Simulation summary

- NaLuTi2O6 (space group Amm2), at 5 GPa: CHGNet 0.3.0 (machine-learned potential) mean atomic volume 11 Å^3/atom
- PbZr3O4F6 (space group Fm-3m), at 16 GPa: r²SCAN mean atomic volume 11 Å^3/atom
- Ti₂SiGe (space group P-6m2), ε_biax = -2.4% in the (0001) plane: optB88-vdW mean atomic volume 17 Å^3/atom
- AgCuAu (space group I4mm), under 16 GPa pressure: r²SCAN mean atomic volume 14 Å^3/atom
- Hf₂SiGeTe₈ (space group Pmmm): PET-OMat-S (machine-learned potential) mean atomic volume 32 Å^3/atom
- CoCr₂O₄ (space group F-43m), ε_biax = -0.75% in the (111) plane: r²SCAN mean atomic volume 10 Å^3/atom [expt.: unstrained CoCr2O4 (Fd-3m): volume 10.34 Å³/atom (diffraction)]
- Sc₆InN₇ (space group R-3m), ε_biax = +1.5% in the (0001) plane: PET-MAD-S 1.6 (machine-learned potential) mean atomic volume 12 Å^3/atom
- Ta₈CN₇ (space group Pm), -1.5% [100] uniaxial strain: PET-MAD-S 1.6 (machine-learned potential) mean atomic volume 13 Å^3/atom